caesium hexafluoroarsenate [R-3, rhombohedral], at the lattice parameters of RbAsF6; DFT (PBEsol); static dielectric constant: 4.4
Ga2AlPAs2 [P3m1], +0.75% biaxial strain in the (11-20) plane; DFT (PBEsol) (remark: doubtful); static dielectric constant: 13.6
wurtzite carborundum; DFT (PBE); static dielectric constant: 10.6 [expt.: SiC (4H, P63mc): static permittivity 10.1 (298 K)]
anhydrous lithium hydroxide [P4/nmm, tetragonal], ε_biax = +2% in the (001) plane, all other strains zero; PBE+D3(BJ); static dielectric constant: 6.4
antifluorite sodium monoxide; DFT (LDA); static dielectric constant: 6.7 [expt.: static permittivity 15 (at 450 MHz)]
GaAl2B3N6 [P3m1, trigonal]; DFT (r2SCAN); static dielectric constant: 10.2
BeZnSeTe [Pmm2], +3.6% biaxial strain in the (100) plane, other dimensions held; PBE+D3(BJ) (remark: doubtful); static dielectric constant: 15.2
CdCl2 [R-3m]; r2SCAN+D3(BJ); static dielectric constant: 6.4
c-boron monophosphide, [111] axis strained by -4.5%, remaining dimensions unchanged; DFT (PBEsol); static dielectric constant: 9.6 [expt.: unstrained BP (F-43m): static permittivity 11]
Mg3ZnO4 [Pm-3m], +1% uniaxial strain along [110], other dimensions held; DFT (PBE); static dielectric constant: 14.4
ordered Sn0.5Si0.5O2 [Cmmm, orthorhombic], ε_biax = +2% in the (001) plane, all other strains zero; DFT (PBEsol); static dielectric constant: 14.0
KBaZrNbO6 [F-43m, cubic], biaxial ε∥ = +0.8%, (001) plane; DFT (PBEsol); static dielectric constant: 284.8
tetragonal SiS2 [I-42d], +1.5% biaxial strain in the (001) plane, other dimensions held; DFT (LDA); static dielectric constant: 8.0
rock-salt magnesium monosulfide [Fm-3m, cubic]; DFT (r2SCAN); static dielectric constant: 14.5 [expt.: static permittivity 11 (rock salt)]
NaLiSiH6 [F-43m, cubic]; DFT (PBE); static dielectric constant: 9.2
half-Heusler TiNiSi, ε_[111] = +0.8%, uniaxial; DFT (PBE) (remark: doubtful); static dielectric constant: 28.2
ZnO [P42/mnm]; DFT (r2SCAN) (remark: doubtful); static dielectric constant: 8.7 [expt.: ZnO (P63mc): static permittivity 8.5 (300 K)]
AgLiTa2O6 [R3, rhombohedral], at the lattice parameters of NaLiTa2O6; DFT (PBE); static dielectric constant: 61.1
w-boron nitride, ε_[0001] = +1.5%, uniaxial; DFT (r2SCAN); static dielectric constant: 7.0 [expt.: unstrained BN (hexagonal, P63/mmc): static permittivity 4.15 (ceramic, 298 K, hot-pressed, 100 Hz to 100 MHz)]
zinc silicon nitride [R-3m, rhombohedral], ε_biax = -3% in the (0001) plane, all other strains zero; DFT (PBE); static dielectric constant: 35.1
rock-salt LiCl [Fm-3m]; DFT (r2SCAN); static dielectric constant: 12.2 [expt.: static permittivity 11.95]
lead(II) titanate [Amm2, orthorhombic]; DFT (PBEsol); static dielectric constant: 201.5 [expt.: PbTiO3 (tetragonal perovskite, P4mm): static permittivity 200 (298 K)]
CdZn2S2Se [Imm2, orthorhombic]; DFT (PBEsol) (remark: doubtful); static dielectric constant: 10.0
rhombohedral BiAlO3; DFT (PBEsol); static dielectric constant: 52.8 [expt.: static permittivity 94.2 (rhombohedral, ceramic, 298 K)]